Q: What does r²SCAN give for Cu₅GeP [P4/mmm]?
A: The volume is 12.8 Å³/atom.

Task: estimate the r2SCAN+U result for perovskite VTbO₃ [Pnma].
Answer: volume 11.3 Å³/atom

Q: What does r2SCAN+rVV10 give for LaBi3Te6 [R3m]?
A: The volume is 36.1 Å³/atom.

Task: estimate the r²SCAN result for RuCuO₄ [Cmmm].
Answer: volume 10.1 Å³/atom

Task: estimate the r²SCAN result for NbRbO₃ [P4mm].
Answer: volume 16.2 Å³/atom
Measurements on NbRbO3 (P-1) find a volume of 17.27 Å³/atom (diffraction).

Task: estimate the r²SCAN result for Y₅TlTe₄ [I4/m].
Answer: volume 29.6 Å³/atom

Task: estimate the r2SCAN+rVV10 result for 18R-SnSe2 [R-3m].
Answer: volume 26.3 Å³/atom
As measured, SnSe2 (P-3m1) has a volume of 25.64 Å³/atom (diffraction).

Q: What does r²SCAN give for PtPdTe₃ [R-3m]?
A: The volume is 24.5 Å³/atom.

Task: estimate the r²SCAN result for Nb₅N₄ [I4/m].
Answer: volume 11.6 Å³/atom

Task: estimate the r²SCAN result for cryolite-type GaNa₃F₆.
Answer: volume 12.0 Å³/atom

Task: estimate the r2SCAN+rVV10 result for AgLi₃Ge [Cmcm].
Answer: volume 15.2 Å³/atom

Task: estimate the r2SCAN+U result for CoNa₂GeO₄ [Pc].
Answer: volume 13.3 Å³/atom
As measured, it has a volume of 13.38 Å³/atom (diffraction).